MgTe [P63/mmc]; r2SCAN+rVV10; cell volume per atom: 26.0 Å^3/atom; vs observed: MgTe (P63mc): volume 32.42 Å³/atom (diffraction)
SnTe2 [P-3m1], (01-12) surface; r²SCAN; E_surf: 0.17 J/m²
chalcopyrite AgInTe2; r2SCAN+rVV10; mass per unit volume: 5.92 g/cm^3; decomposition energy ΔEd (compound minus competing phases): -26 meV atom⁻¹; cohesion energy: 3.01 eV atom⁻¹; vs observed: density 6.12 g/cm³ (chalcopyrite, X-ray), cohesive energy 2.68 eV per atom (mass spectrometry)
zinc blende InSb; HSE; calculated min. direct gap: 0.37 eV; calculated band-gap energy (incl. SOC): 0.11 eV; vs observed: band gap 0.16 eV, band gap 0.17 eV (298 K)
GdAsO3 [Pnma]; HSE; calculated min. direct gap: 4.29 eV
Sr2Si3O8 [P21]; r²SCAN; formation enthalpy: -3.18 eV atom⁻¹
Ta3NbN4 [P-6m2]; r²SCAN; formation enthalpy: -1.34 eV atom⁻¹
Sc2Te3 [P21/m]; r2SCAN+rVV10; G: 22 GPa; Young's modulus (Y): 56 GPa
SrAl2O4 [C2]; r2SCAN+U ΔSCF, scaled to measurement; est. first 4f-to-5d transition energy of Ce(III) in absorption: 3.82 eV
ScHf8TiN12 [Cm]; r²SCAN; formation enthalpy: -1.90 eV atom⁻¹
La6Cu7GaO14 [R-3]; r2SCANh; mass per unit volume: 5.54 g/cm^3; decomposition energy ΔEd (compound minus competing phases): 76 meV atom⁻¹
Y2Pt3Ga3 [Im-3m]; r²SCAN; net spin moment: 0.00 μB/atom
NaSr11B4N12 [P4/mmm]; r²SCAN; cell volume per atom: 17.4 Å^3/atom
Pt2Cu [C2/m]; r2SCAN+rVV10; formation enthalpy: -0.13 eV atom⁻¹
Ge3AsTe6 [P21/m]; r2SCAN+D4; net spin moment: 0.00 μB/atom
Cs4AsCl3 [P21]; r2SCAN+rVV10; K0: 14 GPa
Cu3PSe4 [I-42m]; HSEsol; calculated band gap Eg: 1.24 eV; vs observed: Cu3PSe4 (Pmn21): band gap 1.35 eV (optical band gap)
Hf4Mo4Re3Cu [P3m1]; r²SCAN; K0: 221 GPa
Li2TeO4 [P4122]; r2SCAN+rVV10, averaged at 300 K; mean hole effective mass mh*: 8.33 m₀
CuHgAlTe3(001) surface [C222]; r2SCAN+rVV10; E_surf: 0.35 J/m²
TlRh2O4(001) surface [P21/m]; r²SCAN; work function Φ: 4.03 eV
BaSi2B2O8 [P-3]; r²SCAN; net spin moment: 0.00 μB/atom
InAl3Sb4 [Pmn21], (120) surface; r2SCAN+rVV10; E_surf: 0.63 J/m²
K2TeSe3 [P213]; r2SCAN+rVV10; net spin moment: 0.00 μB/atom